Computed values

LuBi2O4Cl (P4/mmm, No. 123) by HSE06 -> calculated lowest direct bandgap 2.72 eV
TlBa2TaO6 (Fm-3m, No. 225) by HSE06 -> calculated lowest direct bandgap 4.17 eV
RbSnF3 (P6_3mc, No. 186) by HSE06 -> calculated lowest direct bandgap 5.64 eV, crystallographic density Dx 2.98 g cm⁻³, energy relative to competing phases 51 meV/atom
KBaSb (P-62m, No. 189) by HSE06 -> calculated lowest direct bandgap 1.21 eV
ordered Rb0.2Li0.8Br (P2_1, No. 4) by PBE -> calculated lowest direct bandgap 4.59 eV
Si3H2(NH2)NCl6 (P1, No. 1) by r2SCAN+D4 -> calculated lowest direct bandgap 5.35 eV
TlCl (thallium(I) chloride) (Fm-3m, No. 225) by PBE -> calculated lowest direct bandgap 2.56 eV [experiment: TlCl (Pm-3m): smallest direct gap 3.42 eV]
Cs2AgTaS4 (Fddd, No. 70) by HSEsol -> calculated lowest direct bandgap 3.62 eV, calculated E_gap with SO coupling 3.44 eV, crystallographic density Dx 4.43 g cm⁻³, energy relative to competing phases -15 meV/atom
Pb2CdF6 (P31c, No. 159) by HSE06 -> calculated lowest direct bandgap 5.90 eV
SrGe(BO3)2 (Pa-3, No. 205), no spin by r2SCAN -> calculated lowest direct bandgap 5.69 eV
ordered Cd0.5Zn0.5Te (I-42d, No. 122) by HSE06 -> calculated lowest direct bandgap 1.79 eV
Ca2HgO3 (R-3m, No. 166) by HSE06 -> calculated lowest direct bandgap 3.93 eV
Au2PS2 (C2/m, No. 12) by r2SCAN+rVV10 -> calculated lowest direct bandgap 1.12 eV
CaCdUF8 (I-4m2, No. 119) by r2SCAN -> calculated lowest direct bandgap 1.02 eV
Cu4MgSe2S (R-3m, No. 166) by HSEsol -> calculated lowest direct bandgap 1.01 eV, crystallographic density Dx 6.04 g cm⁻³, energy relative to competing phases 30 meV/atom
H-neodymium orthoborate by PBE0 (remark: 4f levels left out) -> calculated lowest direct bandgap 7.66 eV
LaTaO4 (I41/amd) by HSE06 -> calculated lowest direct bandgap 6.15 eV
NaSnP (P6_3mc, No. 186) by HSE06 -> calculated lowest direct bandgap 1.72 eV
IrSeBr (R-3, No. 148) by HSE06 -> calculated lowest direct bandgap 1.95 eV
ScO(NH2) (Pmmn, No. 59) by r2SCAN+rVV10 -> calculated lowest direct bandgap 4.04 eV
SrBe2N2 (I4/mcm, No. 140) by HSE06 -> calculated lowest direct bandgap 3.18 eV, crystallographic density Dx 3.77 g cm⁻³, energy relative to competing phases -121 meV/atom
LiVO3 (lithium metavanadate) (C2/m, No. 12) by HSE06 -> calculated lowest direct bandgap 4.63 eV [experiment: LiVO3 (C2/c): band gap 3.1 eV (powder, 295 K, diffuse reflectance)]
SiHS (R-3) by HSE06 -> calculated lowest direct bandgap 4.05 eV
AcInNb2O7 (Amm2, No. 38) by HSE06 -> calculated lowest direct bandgap 2.64 eV